{"compound": "tetragonal Cr-Co-Ga compound CrCo4Ga3", "space_group": "P4/mmm, tetragonal", "system": "under an applied pressure of 4 GPa", "method": "DFT-r2SCAN", "magnetic moment [Bohr magnetons per atom]": 0.48, "lab value": "CoCr0.25Ga0.75 (alloy) at ambient pressure: saturation moment per atom = 0.35 μB (0 K, quenched, bulk magnetic measurements)"}
{"compound": "rhombohedral calcium lithium arsenide (CaLi4As2)", "space_group": "R-3m, rhombohedral", "method": "DFT-PBEsol", "average volume per atom [Å^3/atom]": 17.5}
{"compound": "LaNiO3", "space_group": "Imma", "method": "SOGGA", "average volume per atom [Å^3/atom]": 10.8, "lab value": "LaNiO3 (R-3c): volume = 11.30 Å³/atom (diffraction)"}
{"compound": "LaIrPdSb2", "space_group": "P4/nmm", "system": "-4.5% uniaxial strain along [001]", "method": "SCAN", "theoretical energy gap [eV]": 0.00}
{"compound": "tetragonal NbMo2SiN2", "space_group": "P4mm, tetragonal", "method": "DFT-r2SCAN", "density of states within about 0.2 eV of the Fermi energy [states/eV per atom]": 0.686}
{"compound": "monoclinic ScBi3Se4Te2", "space_group": "Cm, monoclinic", "method": "rev-vdW-DF2", "E_f [eV/atom]": -0.61}
{"compound": "hexagonal Mg3PN3", "space_group": "P63/mmc, hexagonal", "system": "under an applied pressure of 1.5 GPa", "method": "r²SCAN-L", "average volume per atom [Å^3/atom]": 12.7}
{"compound": "orthorhombic Mo-Co-Ir compound Mo2Co5Ir", "space_group": "Amm2, orthorhombic", "method": "DFT-PBEsol", "average volume per atom [Å^3/atom]": 11.7}
{"compound": "trigonal zinc oxide (ZnO)", "space_group": "P3m1, trigonal", "system": "-1.2% uniaxial deformation along [11-20]", "method": "DD-RSH-CAM", "theoretical lowest direct band-gap energy E_dir [eV]": 3.227, "median optical excitation energy [eV]": 11.36, "lab value": "unstrained ZnO (wurtzite, P63mc): band gap = 3.37 eV (bulk)"}
{"compound": "tetragonal ordered HfCuGe0.5Si0.5As", "space_group": "P-4m2, tetragonal", "method": "DFT-r2SCAN", "E_f [eV/atom]": -0.57}
{"compound": "orthorhombic magnesium nickel oxide (Mg2NiO4)", "space_group": "Cmmm, orthorhombic", "method": "DFT-r2SCAN", "E_f [eV/atom]": -2.20}
{"compound": "tetragonal Ti-Fe-Al compound TiFe3Al2", "space_group": "P4/mmm, tetragonal", "method": "r²SCAN-L", "remark": "doubtful: it includes the strain energy of another functional's geometry", "E_f [eV/atom]": -0.35}